## ordered CuGa₀.₅Al₀.₅O₂ in P3̄m1
HSEsol results
theoretical energy band gap: 2.85 eV
experimental value: CuGa0.5Al0.5O2 (alloy, R-3m): band gap 2.84 eV (optical absorption)

## 2H-WSe₂
r²SCAN+rVV10 results
theoretical energy band gap: 1.12 eV
experimental value: band gap 1.22 eV (indirect)